When orthorhombic Mg5OSe4 in Immm, no. 71 is calculated with MACE-MPA-0 (machine-learned potential) (remark: without LO-TO splitting), the highest optical phonon frequency at Γ is 370 cm⁻¹.
When tetragonal germanium diselenide in P41212, no. 92 is calculated with evGW@r2SCAN, the computed band-gap energy is 2.55 eV. As measured, GeSe2 (P21/c) has a band gap of 2.74 eV (at an unstated temperature).
We ran PBEsol on tetragonal barium titanate in P4mm, no. 99 (+2.4% uniaxial strain along [110], other dimensions held) and found that its strain energy is 6.814 meV/atom and its uniaxial tensile stress (negative in compression) is 7.405 GPa.
We ran SCAN on CuMnO2 in P-1 (-2% biaxial strain in the (001) plane) and found that its magnetic moment per atom is 0.00 μ_B/atom.
When rhombohedral SnMg4Se5 in R-3m, no. 166 is calculated with r2SCAN0, the computed band-gap energy is 2.27 eV.
We ran MACE-MPA-0 (machine-learned potential) on ScNiCr2O6 in R3 and found that its volume per atom is 10.4 Å³/atom.
When trigonal Ni4VSi5 in P3m1, no. 156 is calculated with r2SCAN, the computed band-gap energy is 0.00 eV.
When tetragonal iron antimonate in I41md, no. 109 (-1.2% biaxial strain in the (001) plane) is calculated with PBEsol+DMFT, the computed band-gap energy is 1.93 eV.
When Ba3MgTa2O9 in P-3m1 is calculated with HLE17, the computed band-gap energy is 3.62 eV.
We ran rev-vdW-DF2 on Y3Sc3C2 in C2/m (C2/m order with 50% unlike pairs) (remark: doubtful: it includes the strain energy of another functional's geometry) and found that its energy relative to the ordered C2 structure is -0.075 meV/atom.
When Hg6TeSe5 in P1 (on the lattice of Cd6TeSe5) is calculated with PBEsol, the mean nearest-neighbour distance is 2.559 Å and the mean distance d_avg of the 4 nearest atoms from the Hg site is 2.793 Å.
When tetragonal MnSrAs in P4/nmm, no. 129 (at 4.5 GPa) is calculated with HSE06 (remark: doubtful: it relaxed to a cell whose proportions differ from the given one's by over 8%), the incompressibility is 62 GPa.
We ran rVV10 on triclinic C14H14N4S4 in P-1, no. 2 and found that its incompressibility is 19 GPa.
We ran HSE06 on Lu2Cu2SrPbS6 in Amm2 (+1.5% uniaxial strain along [100]) and found that its maximum distance from Sr to its first-shell neighbors is 3.085 Å and its avg. transverse strain ε_T is -0.307 %.
When Au6Al in R-3 (at 5 GPa) is calculated with PBEsol+SOC, the density of states within about 0.2 eV of the Fermi energy is 0.323 states/eV per atom.
When Ti3MoAl2 in P-3m1 (+0.75% uniaxial strain along [0001]) is calculated with PET-OMAD-S (machine-learned potential), the volume per atom is 15.6 Å³/atom.
When trigonal Ga3Fe2 in P-3m1, no. 164 is calculated with r2SCAN, the density of states within about 0.2 eV of the Fermi energy is 0.288 states/eV per atom, the spin polarization near the Fermi level is -23.84 %, the G_H is 63.97 GPa, the Young's modulus E in the Hill approximation is 160.4 GPa, the single-crystal elastic constant C11 is 198.5 GPa and the single-crystal elastic constant C12 is 82.61 GPa.
We ran PET-MAD-S 1.6 (machine-learned potential) on tetragonal PbMgLi2S4 in I-4, no. 82 and found that its incompressibility is 37 GPa.
We ran PBEsol on rhombohedral Sc4Ba3O9 in R-3, no. 148 and found that its volume per atom is 14.2 Å³/atom.
We ran LDA on cubic IrMnMoGe in F-43m, no. 216 (+2% uniaxial strain along [001]) and found that its magnetic moment per atom is 0.54 μ_B/atom.
We ran MACE-MPA-0 (machine-learned potential) on trigonal In2CuNi2 in P-3m1, no. 164 and found that its G_H is 30.75 GPa, its Young's modulus E in the Hill approximation is 83.43 GPa, its single-crystal elastic constant C11 is 133.5 GPa, its single-crystal elastic constant C12 is 84.81 GPa, its single-crystal elastic constant C13 is 66.72 GPa and its single-crystal elastic constant C33 is 170.1 GPa.
When Zr2Si in Pnma (-1.2% biaxial strain in the (001) plane) is calculated with r2SCAN, the a-axis length is 7.022 Å, the unit-cell parameter b is 3.840 Å, the c-axis length is 8.697 Å, the theoretical density is 5.963 g/cm3, the mean nearest-neighbour distance is 2.743 Å and the distance from zirconium to the closest atom in its first coordination shell is 2.716 Å. As measured, unstrained Zr2Si (I4/mcm) has a density of 5.99 g/cm³.
We ran r2SCAN on tetragonal PdCoSi in P4/nmm, no. 129 and found that its formation energy from the elements is -0.47 eV/atom.
When trigonal Zr3S3Se2Te in P3m1, no. 156 is calculated with optB88-vdW (remark: doubtful: it includes the strain energy of another functional's geometry), the formation energy from the elements is -1.61 eV/atom.